Computed values

[PET-OMat-S (machine-learned potential)] AuGa2 (Fm-3m): atomic volume = 20 Å³/atom [experiment: volume 18.57 Å³/atom (diffraction)]
[r2SCAN+D4] InGaSb2 (P3m1) (remark: doubtful: it includes the strain energy of another functional's geometry): ΔE_f = -0.2 eV atom⁻¹
[PBEsol] ZrTi3Si3Ge (Pm), Sb substituting for Si (site 2 of 3), under +2.4% of biaxial strain in the (001) plane (on the ordered crystal's own axes), 8.33% Sb: DOS within ~0.4 eV of E_F = 0.486 states/eV per atom
[PET-OMat-S (machine-learned potential)] Cu3Au-type PdCu3, (111) surface, slab thickness = 4.3 Å: E_surf = 1.4 J/m2
[r2SCAN+D4] NaBi (P4/mmm), (110) surface, slab thickness = 19.2 Å: electron work function = 3.1 eV
[HSE06@PBE] KAgBr2 (P-3m1), (10-10) surface, 7.3 Å film: theoretical bandgap = 3.6 eV
[PBE] TiPtSi2 (Pmc21): atomic volume = 15 Å³/atom
[PBE] PbCdS2 (R-3m), In substituting for Pb, 1 in 7: theoretical widest gap in the density of states around E_F = 0.370 eV, theoretical HOMO-LUMO gap = 0.000 eV
[PBE] NiPtGeSi (Pmn21) (remark: without LO-TO splitting): highest Γ-point phonon frequency = 431 cm^-1
[vdW-DF2] GeCr2SiTe6 (R3): net magnetic moment μ = 0.6 Bohr magnetons per atom
[GFN1-xTB (tight binding)] Ge7Sn2Si (Imm2): atomic volume = 25 Å³/atom
[PBE] ScSbO4 (Cmmm), tin replacing scandium, substitution level 1/4: a-axis length = 6.709 Å, cell parameter along the b axis = 6.942 Å, cell length c = 3.219 Å, average distance from the impurity site to the 6 nearest atoms = 2.106 Å, relative change in volume per atom = 1.849 %